Simulation summary

formula  symmetry  system  functional  remark  result  observed
trigonal CdZnS2  P3m1, No. 156  +3% [11-20] uniaxial strain, lateral dimensions fixed  PET-OMAD-S (machine-learned potential)  -  strain energy 5.590 meV per atom; σ (uniaxial, tension positive) 2.677 GPa  -
HfSSe  -  sheet  PBEsol  -  electron affinity 5.22 eV  -
Pt6GeSi  P4/mmm  at 1.5 GPa  PBE  -  density of states N(E) averaged over approximately EF ± 0.2 eV 0.366 states/eV per atom  -
tetragonal Ti4NiAl11  P4mm, No. 99  -  PBE  -  average volume per atom 15.5 Å³ per atom  -
monoclinic Fe6NbPb4O16  C2, No. 5  -  PBE+U  -  average volume per atom 18.9 Å³ per atom  -
monoclinic GeSi7C8  Cm, No. 8  using the SnSi7C8 cell parameters  PBEsol  -  computed Eg (direct) 2.162 eV  -
4H-SiC  P63mc  -1.6% biaxial strain in the (11-20) plane  PBEsol  -  average volume per atom 10.1 Å³ per atom  unstrained SiC (27-layer polytype, R3m): volume = 10.34 Å³/atom (diffraction)
D022 NbAl3  I4/mmm  +2.25% biaxial strain in the (001) plane  PBE  -  density of states N(E) averaged over approximately EF ± 0.2 eV 0.138 states/eV per atom  -
rock-salt CuBr  -  -  HSE03  -  computed Eg (direct) 3.411 eV  CuBr (zinc blende, F-43m): band gap = 3.07 eV (0 K, direct)
tetragonal Sc4YN5  I4/mmm, No. 139  -  r2SCAN  -  harmonic average of the effective mass of holes over crystal directions 0.351 m_e  -
orthorhombic ZnB2CSi  Pmn21, No. 31  at 3 GPa  LDA  -  density of states N(E) averaged over approximately EF ± 0.2 eV 0.130 states/eV per atom  -
orthorhombic Mn2Ir2SnSi  Pmn21, No. 31  (001) biaxial strain, ε = -1%  PBE  -  average volume per atom 15.7 Å³ per atom  -
monoclinic Ti2TaCo3  Cm, No. 8  -  rev-vdW-DF2  -  density of states N(E) averaged over approximately EF ± 0.4 eV 1.003 states/eV per atom  -
fluorite-type NiSi2  -  under uniaxial strain of +1% in the [111] direction  PBEsol  -  average volume per atom 13.2 Å³ per atom  unstrained NiSi2 (Fm-3m): volume = 13.17 Å³/atom (diffraction)
orthorhombic GeSc2Se2Te2  Pmm2, No. 25  -  PBE  -  ρ 5.095 g cm⁻³; mean nearest-neighbour (NN) spacing 2.756 Å; lattice parameter along the a axis 5.666 Å; cell parameter along the b axis 5.740 Å; unit-cell edge length c 11.54 Å; mean first-shell distance at the Sc site 2.834 Å  -
monoclinic SnGeS2Se2  Pm, No. 6  under uniaxial strain of +1.6% in the [001] direction  PBE+D3(BJ)  without LO-TO splitting  ω_max(Γ) 324 cm-1  -
tetragonal Ba3ZrTi2O9  P4/mmm, No. 123  -  MACE-MPA-0 (machine-learned potential)  -  average volume per atom 13.9 Å³ per atom  -
mullite-type Bi2Fe2Al2O9  -  -  PBE+U  -  average volume per atom 13.4 Å³ per atom  -
trigonal HgZnSTe  P3m1, No. 156  -  HSE06  -  computed band gap 0.00 eV  -
tetragonal NaBiTi2O6  P4mm, No. 99  +1.5% biaxial strain parallel to (001), zero out-of-plane strain  PW91  doubtful: it relaxed to a cell whose proportions differ from the given one's by over 8%  average electron effective mass 0.95 m_e  -
tetragonal BaO2  -  -  PBE  -  average electron effective mass 0.59 m_e  -
orthorhombic NbSi2C3  Imm2, No. 44  -  SevenNet-l3i5 (machine-learned potential)  without LO-TO splitting  ω_max(Γ) 723 cm-1  -
monoclinic Ge4SSe2Te  Pm, No. 6  -  LDA  -  lowest zone-center optical phonon frequency (negative if imaginary) 32.99 cm-1  -
tetragonal Ge3Sn  P-4m2, No. 115  -  PBE  -  average volume per atom 26.9 Å³ per atom  -
monoclinic MnNiP2S6  C2, No. 5  -  rev-vdW-DF2  doubtful: the gap is so narrow that the bands may be inverted  harmonic average of the effective mass of holes over crystal directions 0.731 m_e  -
NiCO3  R-3c  -  LDA+U  -  maximum local spin moment 1.760 μ_B  ordered moment = 1.9 μB (for Ni, at 4.5 K, by neutron diffraction, on a powder)
TiTaRuCu  F-43m  -  r2SCAN  -  computed band gap 0.00 eV  -
trigonal Sn3N4  P31c, No. 159  -  PBEsol  doubtful  harmonic average of the effective mass of holes over crystal directions 1.443 m_e  -
orthorhombic Sc4Fe2InAl  Pmmm, No. 47  (010) biaxial strain, ε = -1.2%  PBE  -  computed band gap 0.00 eV  -
VSeS  P-6m2  -  PBE+D3(BJ)  -  density of states N(E) averaged over approximately EF ± 0.4 eV 0.494 states/eV per atom; spin polarization near the Fermi level -12.90 %; maximum local spin moment 0.766 μ_B  -
NiAs-type BiPt  P63/mmc, No. 194  -  PBE  -  density of states N(E) averaged over approximately EF ± 0.2 eV 0.482 states/eV per atom; average vF 8.702 10⁵ m/s; Drude plasma energy ħω_p averaged over directions 6.987 eV; bare in-plane plasma frequency ωp,ab 7.269 eV; Drude ħω_p (c-axis component) 6.386 eV; direction-averaged resistivity scaling figure of merit (ρ0λ) 9.915 10⁻¹⁶ Ω m²  -
B1 RbI  -  -  PBEsol0  -  computed band gap 5.29 eV  band gap = 6.37 eV